First-principles data

SrCaSe4 [C2/m]
functional: PBEsol
density of states within about 0.4 eV of the Fermi level: 0.350 states/eV per atom

Br2 Cl4 Cs1 Rb1 Ru1 [I4̄m2]
functional: PBEsol+DMFT
calculated band gap: 0.30 eV

stannite Cu2HgGeS4 [I-42m], -1% biaxial strain in the (110) plane
functional: PBEsol
volume: 19.2 Å³ per atom
observed: unstrained Cu2HgGeS4 (I-42m): volume = 19.84 Å³/atom (diffraction)

Ag2 Ga1 S4 Sc1 [C2], C2 order
functional: HSE06
calculated band gap: 2.69 eV

CaPb2O5 [P-1]
functional: LDA
remark: doubtful: it includes the strain energy of another functional's geometry
formation energy: -1.68 eV per atom

Ge2 O7 Sr3 [I4/mmm], -3% uniaxial strain along [110]
functional: r2SCAN
calculated smallest direct gap: 2.882 eV

Co3 Rh1 Ti4 [P4/mmm]
functional: PBEsol
calculated band gap: 0.00 eV

O1 Sb2 Yb4 [I4/mmm]
functional: r2SCAN+D4
remark: 4f levels left out
hole mass (harmonic mean over directions): 0.234 m_e
median energy of the optical transitions: 3.981 eV

W1 Zn7 [Fm3̄m]
functional: HSE06
density of states within about 0.2 eV of the Fermi level: 0.185 states/eV per atom

Bi2 Ca1 Zn2 [P3̄m1]
functional: BEEF-vdW
remark: doubtful: the cell is unstable against strain in DFT
shear modulus (Hill average): 8.93 GPa
Young's modulus (Hill average): 24.58 GPa
elastic constant C11: 60.16 GPa
elastic constant C12: 23.25 GPa
elastic constant C13: 19.62 GPa
elastic constant C33: 52.91 GPa

Po3 Sc4 Te1 [Pm3̄m]
functional: mBEEF
density of states within about 0.2 eV of the Fermi level: 0.849 states/eV per atom

BeSc2SiN4 [I-42m]
functional: LDA
electron effective mass: 0.50 electron masses

calcium indium oxide [I4/mmm]
functional: rev-vdW-DF2
hole mass (harmonic mean over directions): 1.591 m_e

wurtzite CdS [P63mc], +1% uniaxial strain along [1-100]
functional: PBEsol
calculated band gap: 1.06 eV
observed: unstrained CdS (wurtzite, P63mc): band gap = 2.41 eV (300 K)

manganese(II) tellurite [P2₁/c]
functional: MACE-MPA-0 (machine-learned potential)
remark: not the ground state; doubtful: it relaxed to a cell whose proportions differ from the given one's by over 8%
volume: 19.0 Å³ per atom

Hf4VMoN4 [Cm]
functional: MACE-MPA-0 (machine-learned potential)
volume: 12.8 Å³ per atom

Pd1 Pt3 Si4 [Pm]
functional: PBEsol
density of states within about 0.4 eV of the Fermi level: 0.250 states/eV per atom

Br1 Cl2 I1 Ni1 Rb2 [Amm2]
functional: r2SCAN
formation energy: -1.46 eV per atom

ferric antimonate [I4₁md]
functional: MACE-MPA-0 (machine-learned potential)
bulk modulus: 148 GPa

Cl3 Cs1 In1 [R3̄]
functional: PBEsol
density: 3.681 g/cm³
mean distance to the nearest neighbour: 2.777 Å
lattice constant a: 7.763 Å
lattice constant c: 18.37 Å
mean distance from the Cl site to its 2 nearest neighbours: 2.735 Å

Mg3Y3PtCu2 [P-62m]
functional: MS2
density of states within about 0.2 eV of the Fermi level: 0.996 states/eV per atom

Au4 Ge1 [I4/m], on the lattice of Au4Sn
functional: HISS+SOC
calculated band gap: 0.00 eV

Mg1 O2 Zn1 [I4̄2d], +1.5% biaxial strain in the (001) plane
functional: HSE06
electron effective mass: 0.31 electron masses

Co4 In3 Y2 [P3̄m1]
functional: LDA
density of states within about 0.2 eV of the Fermi level: 0.590 states/eV per atom
spin polarisation near the Fermi level: 8.94 %
largest spin moment on one atom: 1.076 μB

Cs2 O2 Pd1 [Immm]
functional: DD-r2SCANH
calculated band gap: 2.71 eV

PdCoNiSi6 [Imm2]
functional: r2SCAN+rVV10
remark: doubtful: it includes the strain energy of another functional's geometry
formation energy: -0.34 eV per atom

As1 B4 Ga1 Sb4 [Cm], -1.2% biaxial strain in the (001) plane
functional: PET-OMAD-S (machine-learned potential)
energy relative to the unstrained cell: 3.131 meV/atom
mean in-plane stress, positive in tension: -2.255 GPa

Ga7N2P5 [I-4m2], +0.75% uniaxial strain along [001]
functional: PET-OMat-S (machine-learned potential)
energy relative to the unstrained cell: 0.331 meV/atom
uniaxial stress, positive in tension: 0.792 GPa

CuAl2-type iron digermanide, -1.5% uniaxial strain along [001]
functional: r2SCAN
density of states within about 0.2 eV of the Fermi level: 0.398 states/eV per atom
spin polarisation near the Fermi level: -6.02 %
largest spin moment on one atom: 1.937 μB
energy relative to the unstrained cell: 2.726 meV/atom
uniaxial stress, positive in tension: -3.933 GPa
observed: unstrained FeGe2 (I4/mcm): ordered moment = 1 μB (for Fe, 4.2 K, approximate)

Pt1 Ru2 Ti3 [P4/mmm]
functional: MACE-MPA-0 (machine-learned potential)
lowest optical phonon at the zone centre (negative if imaginary): 71.48 cm⁻¹

Zn3GaFeO6 [R3m]
functional: PET-OMat-S (machine-learned potential)
volume: 11.8 Å³ per atom

Ba4 Li1 Nb2 O12 Ta1 [I4/mmm]
functional: r2SCAN
electron effective mass: 0.94 electron masses